DFT results

Formula, Space group, Case, Method, Calculated bandgap [eV], lab value
trigonal Al3BN2P2, P3m1, "(11-20) face, slab thickness = 6.6 Å", HSE12s, 2.45, -
ScNbO4, C2/m, "(110) surface, 7.4 Å film", HSE06, 5.31, "bulk ScNbO4 (monoclinic wolframite-type, P2/c): band gap 4.8 eV (powder, UV-vis diffuse reflectance)"
monoclinic W4SnS10, Cm, "two-dimensional structure, 2-layer-thick film", HSE06+D3(BJ), 0.20, -
Zr3C, -, "(11-20) film, about 8 Å thick, with Ta for the outermost Zr", LDA, 0.00, -
monoclinic LaPtGeSi, P21/m, -, HSE06, 0.00, -
Ba6Zn6Ge3SnSi2, P-62m, -, PBEsol, 0.00, -
hexagonal Sc2ZrO, P63/mmc, "(11-20) face, slab thickness = 7.9 Å", HSE06, 0.00, -
KInTe2, I4/mcm, -, B3PW91, 2.18, -
TaNb2Ge2, P4/mbm, "(100) surface, 6.8 Å film", WC, 0.00, -
hexagonal diamond silicon, P63/mmc, "(10-11) face, hydrogen-terminated film, 13.2 Å thick", r2SCAN, 0.92, "bulk Si (4-layer polytype, P63/mmc): band gap 1.2 eV (optical transmission)"
triclinic V3W3Mo, P-1, "(010) face, slab thickness = 12.6 Å", HSE06, 0.00, -
rhombohedral Zr2Nb2CN3, R3m, "(11-20) face, slab thickness = 7.9 Å", TM, 0.00, -